Simulation summary

PBEsol gives Ir replacing Pt in orthorhombic ZrPtSi in Pnma, No. 62 (12.5% Ir) a unit cell dimension a of 6.574 Å, a b of 3.888 Å, a cell parameter along the c axis of 7.526 Å, an average bond length at the dopant site (4 nearest neighbors) of 2.459 Å and a relative change in volume per atom of -0.240 %.
r2SCAN predicts that Cd replacing Al in rhombohedral ordered Sc0.75Al0.25N in R-3m, No. 166 (1 in 4) has a unit cell dimension a of 3.155 Å, a cell parameter along the c axis of 30.57 Å, an average bond length at the dopant site (6 nearest neighbors) of 2.288 Å and a relative change in volume per atom of 3.002 %.
PBE predicts that tetragonal ordered Mg0.25Zn0.75O in I-42m, No. 121 has a unit cell dimension a of 4.621 Å and a cell parameter along the c axis of 9.240 Å.
PBE+D3(BJ) gives 2H-SnS2 in P-3m1, No. 164 (under +1.6% of biaxial strain in the (0001) plane) a unit cell dimension a of 3.728 Å and a cell parameter along the c axis of 5.716 Å. Measurements on unstrained SnS2 (trigonal, P-3m1) find a = 3.64, c = 5.87 Å.
PBEsol gives cubic FeIrAl2 in Fm-3m, No. 225 a unit cell dimension a of 5.846 Å, a ρ of 10.04 g/cm³, an average nearest-neighbor distance of 2.531 Å and a smallest interatomic separation of 2.531 Å.
PBEsol predicts that monoclinic Al4PAs2Sb in Pm, No. 6 has a unit cell dimension a of 6.657 Å, a b of 4.053 Å, a cell parameter along the c axis of 7.029 Å and an angle between the a and c axes of the conventional cell of 90.03 deg.
r2SCAN predicts that cubic KBi2 in Fd-3m, No. 227 (remark: doubtful: the k-mesh, or the interpolation on it, may be too coarse) has a unit cell dimension a of 9.493 Å. Experiment gives it a = 9.52 Å (cF24).
r2SCAN gives O replacing N (4-fold site) in orthorhombic LiGe2N3 in Cmc2_1, No. 36 (1 in 18) a unit cell dimension a of 9.577 Å, a b of 5.530 Å, a cell parameter along the c axis of 5.076 Å, an average bond length at the dopant site (2 nearest neighbors) of 1.869 Å and a relative change in volume per atom of 1.266 %.
PBEsol gives hexagonal SrAgAs in P6_3/mmc, No. 194 a unit cell dimension a of 4.490 Å and a cell parameter along the c axis of 8.293 Å. Experiment gives it a = 4.529 Å (X-ray diffraction).
PBEsol predicts that rhombohedral GaAlPSb in R3m, No. 160 has a unit cell dimension a of 4.103 Å and a cell parameter along the c axis of 20.21 Å.
PBE+D3(BJ) predicts that monoclinic ordered MoS1.75Se0.25 in Pm, No. 6 has a unit cell dimension a of 5.477 Å, a b of 3.163 Å, a cell parameter along the c axis of 12.17 Å and an angle between the a and c axes of the conventional cell of 90.01 deg.
PBE gives α-LiIO3 a unit cell dimension a of 5.521 Å and a cell parameter along the c axis of 5.279 Å. Experiment gives it a = 5.481 Å.
PBEsol gives HfZrO4 in I-4m2 a unit cell dimension a of 3.986 Å, a cell parameter along the c axis of 10.56 Å, a ρ of 6.602 g/cm³, an average nearest-neighbor distance of 2.057 Å and an average distance between Hf and its 6 nearest neighbours of 2.072 Å.
PBEsol gives monoclinic HgZnSeTe in P2, No. 3 a unit cell dimension a of 7.313 Å, a b of 4.273 Å and a cell parameter along the c axis of 9.600 Å.
PBE gives substitutional Sn (site 2 of 4) in triclinic Si in P-1, No. 2 (1 in 32) a unit cell dimension a of 3.892 Å, a b of 6.404 Å, a cell parameter along the c axis of 7.286 Å, an average bond length at the dopant site (4 nearest neighbors) of 2.595 Å and a relative change in volume per atom of 1.944 %.
PBEsol gives a sheet of CdI2 (under +2.25% of biaxial strain in its plane) a unit cell dimension a of 4.316 Å and a thickness between the outermost atoms of 3.329 Å.
PBE gives Sb substituting for Se in Zn2SSe in P-4m2 (under +3% of biaxial strain in the (001) plane, 1 in 8) a unit cell dimension a of 4.073 Å, a cell parameter along the c axis of 5.461 Å, an average bond length at the dopant site (4 nearest neighbors) of 2.583 Å and a relative change in volume per atom of 1.282 %.
PBE predicts that β-Cu2P2O7 in C2/m has a unit cell dimension a of 7.205 Å, a b of 8.228 Å, a cell parameter along the c axis of 4.697 Å, a ρ of 3.865 g/cm³, an average nearest-neighbor distance of 1.612 Å and an angle between the a and c axes of the conventional cell of 111.7 deg. When Cu2P2O7 (C2/c) is measured, the density is 4.15 g/cm³.
r2SCAN predicts that hexagonal Ba5Al5Pb in P-6m2, No. 187 has a unit cell dimension a of 6.107 Å and a cell parameter along the c axis of 11.18 Å. When it is measured, a = 6.069, c = 11.12 Å (diffraction).
r2SCAN predicts that Ge replacing P in hexagonal Ca2Sc2CP2 in P-6m2, No. 187 (12.5% Ge) has a unit cell dimension a of 3.960 Å, a cell parameter along the c axis of 11.58 Å, an average bond length at the dopant site (7 nearest neighbors) of 2.824 Å and a relative change in volume per atom of 1.117 %.
PBEsol predicts that Se replacing As in tetragonal ordered AlSb0.5As0.5 in P-4m2, No. 115 (1 in 8) has a unit cell dimension a of 4.215 Å, a cell parameter along the c axis of 5.867 Å, an average bond length at the dopant site (4 nearest neighbors) of 2.589 Å and a relative change in volume per atom of 0.197 %.
PBEsol gives monoclinic NbO2 in C2/m, No. 12 a unit cell dimension a of 13.13 Å, a b of 3.870 Å, a cell parameter along the c axis of 6.754 Å, a ρ of 5.187 g/cm³, an average nearest-neighbor distance of 1.927 Å and an angle between the a and c axes of the conventional cell of 111.2 deg. In experiments on NbO2 (I41/a), the density is 5.9 g/cm³ (single crystal, 293 K).
r2SCAN predicts that 4H-SiC in P63mc has a unit cell dimension a of 3.078 Å and a cell parameter along the c axis of 10.08 Å. Experiment gives it a = 3.073, c = 10.115 Å (4H).
r2SCAN predicts that W3MoSi8 in Cmmm has a unit cell dimension a of 4.540 Å, a b of 7.808 Å and a cell parameter along the c axis of 9.085 Å.
PBE+D3(BJ) gives WSTe in P3m1 a unit cell dimension a of 3.320 Å and a cell parameter along the c axis of 25.89 Å.
PBE predicts that Hf3Ti2N5 in Immm has a unit cell dimension a of 3.144 Å, a b of 4.443 Å and a cell parameter along the c axis of 15.72 Å.
PBE+D3(BJ) predicts that I replacing S (site 5 of 6) in monoclinic Hf3ZrS6Se2 in Cm, No. 8 (1 in 12) has a unit cell dimension a of 24.66 Å, a b of 3.644 Å, a cell parameter along the c axis of 6.306 Å, an average bond length at the dopant site (3 nearest neighbors) of 2.924 Å and a relative change in volume per atom of 2.104 %.
PBEsol gives monoclinic AlB5As6 in Pm, No. 6 a unit cell dimension a of 6.074 Å, a b of 3.468 Å and a cell parameter along the c axis of 8.585 Å.
PBEsol gives tetragonal ZrTi2N3 in I4/mmm, No. 139 a unit cell dimension a of 3.080 Å and a cell parameter along the c axis of 13.01 Å.
PBEsol gives P replacing C (next to 3 Si and 1 Ta) in trigonal TaSiC2 in P3m1, No. 156 (12.5% P) a unit cell dimension a of 3.244 Å, a cell parameter along the c axis of 5.629 Å, an average bond length at the dopant site (4 nearest neighbors) of 2.272 Å and a relative change in volume per atom of 4.959 %.
PBE+D3(BJ) predicts that Cl replacing Se in 2H-WSe2 (1 in 16) has a unit cell dimension a of 3.261 Å.
LDA predicts that tetragonal In2GaAs3 in I-4m2, No. 119 has a unit cell dimension a of 4.160 Å, a cell parameter along the c axis of 17.72 Å, a ρ of 5.676 g/cm³, an average nearest-neighbor distance of 2.530 Å and a smallest interatomic separation of 2.469 Å.